compound; symmetry; system; experimental value; theory; remark; result
EuYBeF7; R3; -; -; DFT-r2SCAN; -; E_f -3.92 eV atom⁻¹
TlAsO2; Cc; -; -; HSE06+D3; -; calculated VBM–CBM gap 3.07 eV
Rb3Ag3Sb2; R-3m; -; -; r²SCAN+rVV10; -; E_f -0.39 eV atom⁻¹
CaCrAs; P4/nmm; -; -; DFT-r2SCAN; -; E_f -0.83 eV atom⁻¹
Sr4Ta2O9; P-3m1; -; -; DFT-PBE; -; E_f -2.94 eV atom⁻¹
Au2I5Br; P1; -; -; r²SCAN+rVV10; -; E_f -0.05 eV atom⁻¹
CrMoAs2O6; P-31c; -; -; r²SCAN+rVV10; -; E_f -1.71 eV atom⁻¹
TlNi(CN)3; C2; no spin; -; DFT-r2SCAN; -; E_f 0.24 eV atom⁻¹
Ir3Si; I4/mcm; -; -; DFT-r2SCAN; -; average volume per atom 13.7 A^3/atom
Ta6Cu5Al5Si2; C2/m; -; -; DFT-PBE; -; "mass density 10.19 g/cm³; formation energy ΔEcp relative to the most competing phases 38 meV/atom; E_coh per atom 5.48 eV atom⁻¹; D(EF) 0.44 per eV per atom"
BaGdCl5; C2/c; -; -; r²SCAN+rVV10; the magnetic order is undecided; "largest atom-resolved magnetic moment 6.96 Bohr magnetons; magnetisation μ0M 0.46 T; energetic preference for ferromagnetism over the lowest-lying alternative ordering 0.0 meV per magnetic atom"
H4POBr; P1; -; -; HSE06+D3; -; average volume per atom 14.5 A^3/atom
Ba3La2Al2O7(O2)2; I4/mmm; -; -; DFT-r2SCAN; -; total magnetic moment per atom 0.00 μB per atom
KCoCrF6; F-43m; -; -; DFT-r2SCAN; -; "mass density 3.58 g/cm³; formation energy ΔEcp relative to the most competing phases 13 meV/atom; E_coh per atom 4.43 eV atom⁻¹"
FeCrO4(OH); P-1; -; -; r²SCAN+U; -; E_f -1.55 eV atom⁻¹
RbGaSe2; C2/c; -; -; DFT-r2SCAN; -; E_f -1.15 eV atom⁻¹
NdMg5Ru4; P4/m; -; -; the learned potential PET-OMat, at its own relaxed structure and not DFT's; -; "MLIP-optimized volume 17.52 A^3/atom; formation energy after relaxation with a machine-learned potential only 0.105 eV atom⁻¹; MLIP E_hull (MLIP-relaxed structure) 194 meV/atom"
K2AgVS4; Fddd; -; -; DFT-PBE; -; total magnetic moment per atom 0.00 μB per atom
TiCuGe; P6_3/mmc; -; -; DFT-r2SCAN; -; bulk modulus B0 146 GPa
Zr5Pt3; P6_3/mcm; -; -; DFT-r2SCAN; -; "mass density 10.86 g/cm³; formation energy ΔEcp relative to the most competing phases 16 meV/atom; E_coh per atom 6.59 eV atom⁻¹; D(EF) 0.97 per eV per atom"
MnRh6B3; P6_3mc; -; -; DFT-r2SCAN; -; total magnetic moment per atom 0.00 μB per atom
ZnNiTe; F-43m; -; -; r²SCAN+rVV10; -; total magnetic moment per atom 0.00 μB per atom
YCuTeSe; Pnma; -; -; DFT-r2SCAN; -; average volume per atom 26.0 A^3/atom
Mn2SbTe; Pnma; -; -; DFT-r2SCAN; -; calculated VBM–CBM gap 0.00 eV
CsYCdSe3; Cmcm; -; -; mBJ; -; calculated offset of the smallest direct gap above Eg from the modified Becke–Johnson (mBJ) potential 0.07 eV
zabuyelite (Li2CO3); C2/c; -; optical gap = 7.5 eV (roughly, between 7.1 and 7.6 eV by the onset's assumed shape, at 295 K, by reflection electron energy loss spectroscopy); DFT-HSE06; -; calculated VBM–CBM gap 7.19 eV
LuCu4In; F-43m; -; -; DFT-PBE; -; average volume per atom 15.5 A^3/atom
Cs4CaSb2; R-3m; -; -; DFT-PBE; -; average volume per atom 63.1 A^3/atom
Cr2TiO8; C2/m; spin polarisation off; -; DFT-r2SCAN; -; average volume per atom 14.0 A^3/atom
Be2AlB2; P6_3/mmc; -; -; DFT-r2SCAN; -; bulk modulus B0 155 GPa
Ba2SrTeO6; C2/m; -; -; DFT-HSE06; -; calculated smallest valence-to-conduction band separation at the same k-point 5.35 eV
Be(BF4)2; P-4; -; -; DFT-r2SCAN; -; total magnetic moment per atom 0.00 μB per atom